zavaritskite (bismuth oxyfluoride) (P4/nmm) by r²SCAN+rVV10 -> shear modulus 35 GPa, Young modulus 94 GPa
A15 niobium-tin, interstitial O (O_{i}) by r2SCAN -> binding energy of a single interstitial O atom 3.04 eV, ΔV on adding one O atom 10.1 Å³, net cell magnetic moment change ΔM for one added O atom -7.42 μ_B
rhombohedral In2MgN2 (R-3m) by r²SCAN+rVV10 -> volumetric mass density 6.50 g/cm^3, energy relative to competing phases 0 meV/atom, E_coh 3.74 eV atom⁻¹
orthorhombic GaCaP (Pnma) by HSE06 -> calculated band gap 0.00 eV
orthorhombic NbTiBiO6 (Pna21) by r²SCAN+rVV10 -> calculated band gap 2.74 eV
tetragonal BiTl3Au (P42/mnm) by Meep, on r²SCAN -> image contrast of the mask's dense lines 93.7 %, best focus (BF) difference between two pitches on the photomask 16.8 nm
rhombohedral Bi3BaO6 (R-3) by r²SCAN+rVV10 -> formation enthalpy -1.57 eV atom⁻¹
columbite-type magnesium niobate by r2SCAN -> volumetric mass density 4.98 g/cm^3, energy relative to competing phases -57 meV/atom, E_coh 6.51 eV atom⁻¹; vs experiment: density = 4.99 g/cm³ (magnocolumbite)
rhombohedral GaY3O6 (R-3) by r2SCAN -> volumetric mass density 5.34 g/cm^3, energy relative to competing phases 47 meV/atom, E_coh 6.63 eV atom⁻¹
monoclinic GaZnCuSe3 (Cm) by r²SCAN+rVV10 with the gap of HSE06, with independent particles -> k_film(365 nm) 0.71, refractive index n of the film at 365 nm 3.11
tetragonal SnMg2SiN4 (I-42m) by HSE06 -> calculated band gap 2.67 eV
RuB (P-6m2) by r2SCAN -> incompressibility 325 GPa; vs experiment: bulk modulus = 261 GPa (powder)
rhombohedral Ti2MnZnO6 (R3) by r²SCAN+U -> incompressibility 184 GPa
orthorhombic Bi2CaO5 (Pbca) by r²SCAN+rVV10 -> formation enthalpy -1.73 eV atom⁻¹
beta-BaZrP2O8 by HSE06 -> calculated E_g (direct) 5.76 eV, calculated band gap including spin-orbit coupling 5.66 eV
rhombohedral Hf7Ca2O16 (R-3) by Boltzmann equation in the hybrid HSE06 -> wave-like tunneling fraction of κ_L at room temperature from the Boltzmann transport equation with HSE06 14.39 %, lattice thermal conductivity anisotropy ratio κ_max/κ_min at room temperature (BTE, HSE06) 1.05, smallest eigenvalue of κ_lat (HSE06, phonon BTE, T = 300 K) 4.27 W m-1 K-1, avg. phonon linewidth/frequency (300 K, BTE, HSE06) 2.82 %, average lattice thermal conductivity at room temperature from the Boltzmann transport equation (HSE06) 4.42 W m-1 K-1, average lattice thermal conductivity at room temperature for a grain size of 20 nm (HSE06) 2.08 W m-1 K-1
sinoite (disilicon dinitride oxide) by r2SCAN -> low-frequency dielectric constant 5.9; vs experiment: static permittivity = 6.1 (ceramic, sintered with lithium oxide additive)
quadruple perovskite Cr4Cu3YO12 by r²SCAN+U, at 300 K with vibrations -> r2SCAN+U volume at room temperature including vibrational effects 9.66 A^3/atom
orthorhombic GaPt4Sc2Ge (Amm2) by r2SCAN -> volume 16.6 A^3/atom
orthorhombic Mg4Te3S (Pmm2) by r²SCAN+rVV10 -> calculated E_g (direct) 2.40 eV
tetragonal ZnSrSe2 (P-4m2) by r²SCAN+rVV10 -> volumetric mass density 4.22 g/cm^3, energy relative to competing phases 327 meV/atom, E_coh 3.54 eV atom⁻¹
tetragonal SnZnCuAgTe4 (I-4), (121) face by r²SCAN+rVV10 -> surface energy 0.48 J m⁻²
Gd2SnI2 (R-3m) by r²SCAN+rVV10 -> site magnetic moment (max.) 7.10 μ_B, volume magnetization μ_0M 0.00 T, magnetic energy difference ΔE = E_other − E_FM (lowest-energy other order) -17 meV per magnetic atom
KTeCl5 (Cc) by HSE06 -> calculated band gap 3.66 eV